Computed values

Compound, Symmetry, Case, Method, Average volume per atom [Å^3/atom], experiment
Se, C2/m, -, PBE+D3(BJ), 22.0, Se (P21/c): volume 30.13 Å³/atom (diffraction)
In2Al2N3Sb, P3m1, at 0.5 GPa, DFT (LDA), 15.9, -
MnFeAl2, P4/mmm, -, PET-OMat-S (machine-learned potential), 12.3, -
rhombohedral NiRuSi4, "R-3m, No. 166", at 6 gigapascals, MACE-MPA-0 (machine-learned potential), 13.9, -
TaNb3Co8, R3m, -1.5% biaxial strain in the (0001) plane, CHGNet 0.3.0 (machine-learned potential), 12.6, -
orthorhombic NiPdSi2, "Pmn21, No. 31", -1.5% strain applied along the [010] axis, DFT-PBE, 13.6, -
Al2PAs, Ima2, -, DFT-PBEsol, 21.7, -
monoclinic Pt3NbS6Se2, "P2/m, No. 10", (100) plane strained biaxially by -2%, optB88-vdW, 19.9, -